| Formula | Symmetry | Case | Theory | Remark | Result | observed |
|---|---|---|---|---|---|---|
| Si₂Se₃S | P2₁ | - | G0W0 from r2SCAN | - | bandgap calculated with G0W0 4.16 eV | - |
| TlPbCdBr₅ | P2₁/c | - | r2SCAN+rVV10 | - | net magnetization 0.0 μB/atom | - |
| ThGe | I4₁md | (110) face | DFT (r2SCAN) | - | work function φ 3.0 eV | - |
| Ba₈PdTa₁₆O₂₄(PO₃)(PO₄)₁₅ | R3 | - | DFT (r2SCAN) | - | crystal density 5.60 g/cm3; energy relative to competing phases 21 meV per atom; E_coh 6.43 eV/atom | - |
| aluminium diboride (AlB₂) | P6/mmm | compare: mixture | RPBE against the same mixture relaxed again | - | RPBE reaction energy for formation from the competing phases 11 meV per atom | - |
| NaBa₃TaO₆ | R3̄c | - | DFT (r2SCAN) | - | mean atomic volume 17 A^3/atom | - |
| BiIn₂O₂F₅ | Pnma | - | hybrid DFT (HSE06) | - | calculated E_gap 3.5 eV | - |
| Sr₃MgGe₅O₁₄ | P321 | - | DFT (r2SCAN) | - | elastic shear modulus 46 GPa; E 119 GPa | - |
| CaLaAlO₄ | I4mm | - | HSEsol | - | calculated Eg^dir 4.89 eV; crystal density 5.45 g/cm3; energy relative to competing phases 31 meV per atom | - |
| Bi₂OS₂ | P4/nmm | - | HSE06+D3 | - | mean atomic volume 21 A^3/atom | - |
| Sr5NiPt2Zn2 | Cmcm | (021) surface, no spin | DFT (r2SCAN) | - | surface energy per unit area 0.5 J/m^2 | - |
| RbAu | Pm-3m | - | hybrid DFT (HSE06) | - | calculated E_gap 0.2 eV | - |
| tetragonal tungstic oxide | P4/ncc | - | hybrid DFT (HSE06) | - | calculated E_gap 2.4 eV | WO3 (phase not stated): band gap = 2.7 eV (indirect, approximate) |
| B₄O₃N₂ | Cm | - | r2SCAN+rVV10 | no self-trapped carrier was found | hole self-trapping energy 0.00 eV | - |
| Ti₆Ru₆OsAl | C2/m | (201̄) face | DFT (r2SCAN) | - | surface energy per unit area 2.9 J/m^2 | - |
| silver gallate (AgGaO₂) | P4̄m2 | - | DFT (r2SCAN) | - | mean atomic volume 13 A^3/atom | AgGaO2 (Pna21): volume = 13.59 Å³/atom (293 K, diffraction) |